DFT results

Calculations on TaSi in Cmcm with HSE06 (remark: without LO-TO splitting) yield a highest phonon wavenumber at q = 0 (without LO–TO splitting) of 468 cm-1. With LDA, we obtain for GaCl2I in C2/m (remark: without LO-TO splitting) a highest phonon wavenumber at q = 0 (without LO–TO splitting) of 412 cm-1. With r2SCAN, we obtain for NbNi2Si2 in I4/mmm (remark: without LO-TO splitting) a highest phonon wavenumber at q = 0 (without LO–TO splitting) of 550 cm-1. Calculations on vanadium tetraphosphide in C2/c (ε_biax = -2.4% in the (100) plane) with r2SCAN (remark: without LO-TO splitting) yield a highest phonon wavenumber at q = 0 (without LO–TO splitting) of 514 cm-1. Calculations on chalcopyrite MgSnAs2 with PET-OMAD-S (machine-learned potential) (remark: without LO-TO splitting) yield a highest phonon wavenumber at q = 0 (without LO–TO splitting) of 280 cm-1. With r2SCAN, we obtain for cubic aluminum arsenide (ε_biax = +0.75% in the (001) plane) (remark: without LO-TO splitting) a highest phonon wavenumber at q = 0 (without LO–TO splitting) of 356 cm-1. As measured, unstrained AlAs (zinc blende, F-43m) has a highest zone-centre phonon of 363 cm⁻¹ (Raman). Calculations on B2NP in P3m1 (+3% (10-10) biaxial strain, out-of-plane dimension fixed) with r2SCAN (remark: without LO-TO splitting) yield a highest phonon wavenumber at q = 0 (without LO–TO splitting) of 914 cm-1. Calculations on titanium arsenide in P4/nmm with PET-MAD-S 1.6 (machine-learned potential) (remark: doubtful; without LO-TO splitting) yield a highest phonon wavenumber at q = 0 (without LO–TO splitting) of 267 cm-1.